* CaGd5Y2N8 (I4/mmm): r2SCAN shear modulus 101 GPa, Young's modulus 248 GPa
* RbCuHfS₃ (Cmcm, #63): HSE06 theoretical least direct gap 1.67 eV [lab value: band gap = 1.7 eV (powder, diffuse reflectance)]
* HoSc₃Se (Cmcm, #63): r2SCAN formation energy -0.68 eV/atom
* CaMgSnS₄ (P2/m, #10): r2SCAN+rVV10 magnetic moment 0.00 μB/atom